DFT results

HfSiC2 [P3m1, trigonal] (-0.5% [0001] uniaxial strain) was studied in PBEsol+SOC, where its calculated direct gap Eg,dir equals 1.312 eV.
Within PBEsol+D3(BJ), CsRb2As [Fm-3m, cubic] is found to have a compression modulus of 18 GPa.
Within DFT (r2SCAN), CaLaPdCu [F-43m, cubic] is found to have a compression modulus of 60 GPa.
Nb2Al [Fmmm, orthorhombic] was studied in DFT (r2SCAN), where its λe-ph equals 0.624 and its electronic mean free path ℓ at 300 K equals 5.180 nm.
Within HSE12s, PbSi2Ge2 [Cm, monoclinic] (remark: doubtful) is found to have a calculated VBM–CBM gap of 0.25 eV.
Within Stillinger-Weber (force field), HgZn3SeTe3 [R3m] is found to have a volume of 28.0 Å3/atom.
hexagonal osmium diboride was studied in DFT (PBEsol), where its ρ0λ within the basal plane equals 18.55 10⁻¹⁶ Ω m², its ρ0λ along c equals 10.59 10⁻¹⁶ Ω m², its νH equals 0.258, its polycrystalline longitudinal elastic wave velocity vl equals 6.775 km/s, its S-wave velocity of the polycrystalline material equals 3.869 km/s and its Debye temperature from elastic wave velocities equals 616.6 K. Experiment gives OsB2 (Pmmn) a Debye temperature of 550 K.
Within HSE03+SOC, Mo4CuPt3 [Amm2, orthorhombic] is found to have a volume of 14.7 Å3/atom.
LaPtGe3 [I4mm, tetragonal] (+1.5% [001] uniaxial strain) was studied in MACE-MPA-0 (machine-learned potential) (remark: without LO-TO splitting), where its highest optical phonon frequency at Γ equals 212 cm⁻¹.
YBiO3 [R-3, rhombohedral] (P = 2 GPa) was studied in hybrid DFT (HSE06), where its calculated VBM–CBM gap equals 3.78 eV. Experimentally, YBiO3 (defective fluorite-type cubic, Fm-3m) has a smallest direct gap of 3.6 eV (film, spectroscopic ellipsometry and optical transmission).
AlB3N4 [P-4m2] (+3.6% biaxial strain in the (001) plane) was studied in hybrid DFT (HSE06), where its calculated VBM–CBM gap equals 4.39 eV.
Al3P2As [Imm2, orthorhombic] (-0.8% equibiaxial strain in (001)) was studied in DFT-LDA, where its strain energy equals 1.094 meV/atom and its average in-plane normal stress (+ tensile, − compressive) equals -1.008 GPa.